DFT results

crystal & space group & case & functional & remark & result & expt. \\
\hline
intermetallic Ti$_{3}$RhCu & I4mm & - & DFT (r2SCAN) & - & density 6.87 g/cm³; energy above competing phases 67 meV/atom; cohesive energy 5.07 eV/atom; states at Fermi level 0.69 per eV per atom & - \\
sodium niobium sulfide NaNbS$_{2}$ & P6$_{3}$/mmc & - & rev-vdW-DF2 & - & theoretical band gap 0.62 eV & - \\
ScHS & P-6m2 & - & the RPA on formation and cohesion (on PBE's orbitals) & - & formation energy by the RPA -1.53 eV per atom; cohesive energy by the RPA 4.43 eV per atom & - \\
Ba2Mn3FeSb4 & Cmme & - & DFT (r2SCAN) & - & largest atomic moment 4.15 μB; magnetisation 0.00 T; lead of parallel spins over the best other order -221 meV per magnetic atom & - \\
lanthanum tantalum osmium germanide LaTaOs$_{4}$Ge$_{3}$ & I4mm & - & DFT (r2SCAN) & - & volume 17.1 Å³/atom & - \\
stannite-type GaZn$_{2}$CuS$_{4}$ & - & - & DFT (r2SCAN) & - & volume 19.1 Å³/atom & volume 19.03 Å³/atom (299 K, diffraction) \\
EuH$_{2}$B$_{2}$O$_{5}$ & P31m & - & DFT (r2SCAN) & the magnetic order is undecided & net moment 0.70 μB/atom & - \\
sodium uranium chloride NaU$_{2}$Cl$_{6}$ & P-3 & - & r2SCAN+rVV10 & the magnetic order is undecided & net moment 0.78 μB/atom & - \\
Nb$_{7}$O$_{14}$I$_{8}$ & C2/m & spin-restricted & r2SCAN+rVV10 & - & density 4.53 g/cm³; cohesive energy 5.54 eV/atom & - \\
intermetallic YFe$_{2}$Co$_{3}$ & P6/mmm & - & DFT (PBE) & - & largest atomic moment 2.53 μB; magnetisation 1.23 T; size of the spin polarisation at Fermi level 40 %; lead of parallel spins over the best other order 84 meV per magnetic atom & - \\
AgTlB$_{2}$Se$_{4}$ & P2/m & - & hybrid DFT (HSE06) & - & theoretical least direct gap 1.59 eV & - \\
TlCrTe2 & P-3m1 & - & r2SCAN+rVV10 & - & bulk modulus 44 GPa & - \\
cesium thallium strontium bromide Cs$_{2}$TlSrBr$_{5}$ & Cmc2$_{1}$ & - & DFT (r2SCAN) & - & density 4.16 g/cm³; energy above competing phases 27 meV/atom; cohesive energy 3.24 eV/atom & - \\
mercury gold oxide HgAu$_{2}$O$_{4}$ & I4$_{1}$/a & - & hybrid DFT (HSE06) & - & theoretical band gap 2.15 eV & - \\
lanthanum iron oxide La$_{3}$FeO & Pm-3m & - & DFT (r2SCAN) & - & energy of formation -1.01 eV/atom & - \\
Zr$_{2}$La$_{2}$As$_{2}$O$_{3}$ & I4/mmm & - & DFT (r2SCAN) & - & net moment 0.00 μB/atom & - \\